Computed values

HSE06 hybrid DFT gives orthorhombic TaPt in Pmma an E_f of -0.74 eV/atom.
rVV10 gives rhombohedral ScCuO2 a volume of 13.2 Å^3/atom. Measurements on it find a volume of 12.75 Å³/atom (diffraction).
r²SCAN+D3(BJ)-ATM predicts that rhombohedral LaAsO3 in R3m has an E_f of -2.54 eV/atom.
AM05 predicts that trigonal InMnGaF6 in P312 has an E_f of -2.28 eV/atom.
DFT (PBEsol) gives MgYPt2Al2 in P-3m1 a bulk elastic modulus of 113 GPa.
HSE06 hybrid DFT gives monoclinic InAlTe3 in Cc an E_f of -0.51 eV/atom.
r2SCAN meta-GGA predicts that orthorhombic CaMg5Ge2O2 in Imm2 has an average nearest-neighbor distance around Mg (CN = 2) of 2.133 Å.
DFT-LDA gives orthorhombic Sn4SiGe5 in Imm2 ((010) in-plane biaxial strain of -3%, no out-of-plane cell relaxation) a D(E) averaged from about 0.2 eV below to about 0.2 eV above E_F of 0.058 states/eV per atom, a strain energy per atom of 22.21 meV/atom and an average in-plane normal stress (+ tensile, − compressive) of -4.907 GPa.